DFT (r2SCAN) run on ordered Sn0.25Si0.25Ge0.5 (No. 156), uniaxially strained by +2.4% along [11-20] finished: volume = 25.4 Å3/atom
PBE+D3(BJ) run on PbGa4Te7 (No. 164), biaxially strained by -3% in the (0001) plane finished: cell parameter a = 4.006 Å, lattice parameter c = 22.76 Å, density = 7.242 g/cm³, mean NN distance = 2.822 Å, minimum first-shell coordination distance d_min of Te = 2.732 Å, longest center-to-vertex distance in the Te coordination polyhedron = 3.177 Å
DFT-PBEsol run on Li3V3S5Se (No. 8), biaxially strained by -1.5% in the (001) plane finished: longest center-to-vertex distance in the S coordination polyhedron = 2.660 Å, strain perpendicular to the (001) plane = 1.258 %
LAK run on HfZrSe4, sheet finished: calculated bandgap = 0.88 eV
rVV10 run on α-cristobalite SiO2 (P41212) finished: volume = 13.9 Å3/atom; vs measured: volume = 14.27 Å³/atom (diffraction)
GLLB-SC run on AlB3N4 (No. 25) finished: average electron effective mass = 0.83 m0
DFT-PBEsol run on NiCu2Al (No. 10), biaxially strained by +2.4% in the (010) plane finished: cell parameter a = 4.271 Å, cell parameter along the b axis = 2.641 Å, lattice parameter c = 4.399 Å, density = 7.352 g/cm³, mean NN distance = 2.511 Å, minimum first-shell coordination distance d_min of Cu = 2.511 Å
PBE+rVV10L run on Co6PtNi (No. 123) finished: ΔHf = -0.02 eV/atom
MACE-MPA-0 (machine-learned potential) run on Ge7S3Se4 (No. 160), ordered, space group R3m, 14% unlike pairs finished: energy relative to the R3m ordering with 29% unlike pairs = -0.883 meV per atom
GFN1-xTB (tight binding) run on Ga2Al4NAs5 (No. 156) finished: volume = 20.6 Å3/atom
HSE06@PBE run on HgPSeS2, sheet, on the lattice of HgSbSeS2 finished: calculated bandgap = 2.67 eV
DFT-PBE run on ordered PbS0.5Te0.5 (No. 166) finished: volume = 31.3 Å3/atom